Simulation summary

Formula  Space group  System  Theory  Remark  Result  experimental value
Ga3In2AsSb4  Cm  -  r²SCAN  -  lattice constant a 7.609 Å; lattice constant b 4.393 Å; lattice constant c 18.14 Å  -
AlGaCu2Pd2Zr2  P-4m2  -  r²SCAN  -  lattice constant a 4.454 Å; lattice constant c 6.352 Å  -
Al2Cu2Se2TeS  P1  -  PET-OMat-S (machine-learned potential)  -  formation energy -0.58 eV/atom  -
EuBi2O4Cl  P4/mmm  Se substituting for Cl, 1 in 4  PBEsol  -  lattice constant a 3.865 Å; lattice constant c 8.892 Å; mean distance from the doped site to its 20 nearest neighbours 3.542 Å; change in volume per atom -0.470 %  -
GaRu2V  Fm-3m  (110) facet, film 4.2 angstroms in thickness  r²SCAN  -  density of states within about 0.2 eV of the Fermi level 0.799 states/eV per atom  -
Al4Cu2NiRh  Amm2  Vac_Rh×, 32-atom supercell, elemental reference states  r2SCAN+SOC  doubtful: it includes the strain energy of another functional's geometry  formation energy 2.12 eV  -
RuNi2Cu2  R-3m  (11-20) surface, 5.1 Å film  HSE06  doubtful: it includes the strain energy of another functional's geometry  surface energy 2.17 J/m2  -
Y4Sb3S  Cmmm  Y_i×, 32-atom supercell, elemental reference states  vdW-DF2  doubtful: it includes the strain energy of another functional's geometry  formation energy 4.31 eV  -
Cs4TeHI  I4mm  (100) facet, film 5.6 angstroms in thickness  PBEsol  -  calculated band gap 1.99 eV  -
double perovskite strontium copper tungstate  -  (100) facet, film 10.7 angstroms in thickness  r²SCAN  -  ionization energy 5.46 eV  -
Ge3Si5  P-4m2  -  GFN1-xTB (tight binding)  -  calculated widest gap near the Fermi level 0.219 eV; calculated gap between filled and empty levels 0.219 eV  -
In2Au3Pt  C2/m  -  PBEsol  -  density of states within about 0.4 eV of the Fermi level 0.321 states/eV per atom  -
MgLa2PtO6  P21/c  (010) surface, 8.5 Å film  EV93  -  calculated band gap 0.61 eV  -
Hf6InN  R-3  -  optB88-vdW  -  density of states within about 0.2 eV of the Fermi level 0.806 states/eV per atom  -
Os2FeZrB2  Cmmm  -  MACE-MPA-0 (machine-learned potential)  -  volume 12.2 Å³/atom  -
MoZrO4  I41/amd  (110) facet, film 3.5 angstroms in thickness  HSE06  -  mean distance to the nearest neighbour 1.970 Å; distance between the film's outermost nuclei 1.862 Å; shortest distance between two atoms 1.967 Å  -
Y15RuO24  R-3  -  r²SCAN  -  largest spin moment on one atom 0.745 μB  -
PdTa2S6  C2/m  Te_S (site 2 of 3), sublattice concentration 1/18  r2SCAN+D3(BJ)  -  substitution energy 1.24 eV  -
MoTaSSe3  P3m1  Sb_S (next to 3 Mo), sublattice concentration 1/6  rVV10  -  substitution energy 2.13 eV  -
Pt4Sc5Mg  P4/mmm  Vac_Sc× (site 2 of 3), 40-atom supercell, elemental reference states  PBEsol  doubtful: a label or description may not fit the structure that was computed  formation energy 1.88 eV  -
CuGdOSe  P4/nmm  -  PBEsol  -  lattice constant a 3.876 Å; lattice constant c 8.570 Å; density 8.145 g/cm³; mean distance to the nearest neighbour 2.366 Å; shortest distance between two atoms 2.256 Å  a = 3.921 Å
TiMoAl4  Imma  -  HSE12  -  net magnetic moment 0.10 μB/atom  -
YLaPo2  P4/mmm  -  r²SCAN  -  volume 34.4 Å³/atom  -
Mo4WNb  Cmm2  -  MACE-MPA-0 (machine-learned potential)  -  shear modulus (Hill average) 107.2 GPa; Young's modulus (Hill average) 287.6 GPa; Poisson's ratio (Hill average) 0.341; longitudinal speed of sound in a polycrystal 6.261 km/s; transverse speed of sound in a polycrystal 3.075 km/s; elastic Debye temperature 407.0 K  -
VAg2KO4  I-42m  (100) facet, film 5.8 angstroms in thickness  HSE06  -  ionization energy 5.86 eV  -
CdPb2S3  Imm2  (100) facet, film 8.4 angstroms in thickness  SCAN+rVV10  -  calculated band gap 1.48 eV  -
CaCo2SiP  I4mm  (100) surface, 3.8 Å film  PBEsol  -  work function 4.07 eV  -
PdScY  Pnma  -  MS1  doubtful: it includes the strain energy of another functional's geometry  formation energy -0.70 eV/atom  -
InAg3  P63/mmc  (10-10) facet, film 10.2 angstroms in thickness  r²SCAN  -  calculated band gap 0.00 eV  -
CuSrO6I  P312  (11-20) facet, film 10.3 angstroms in thickness  HSE06  -  electron affinity 5.30 eV  -
BaThP2O8  C2/c, No. 15  neutral antisite Th on the Ba sublattice, 48-atom host supercell, chemical potentials taken from the elemental phases  HSE06  -  formation energy 5.54 eV  -
Ir4Mn  I4/m  (110) facet, film 12.7 angstroms in thickness  LDA  not the ground state; doubtful: it includes the strain energy of another functional's geometry  surface energy 3.69 J/m2  -